compound, symmetry, observed, functional, volume [Å³/atom]
FeTiWO6, P4_2nm, -, r2SCAN+U, 11.0
La2CoGa7, P-4m2, -, r2SCAN meta-GGA, 19.6
Pr2Ru3Ge5, Ibam, "Pr2Ru3Ge5 (P4/mnc): volume = 17.77 Å³/atom (298 K, diffraction)", r2SCAN meta-GGA, 18.4
BaCuZn2, R-3m, -, r2SCAN meta-GGA, 23.4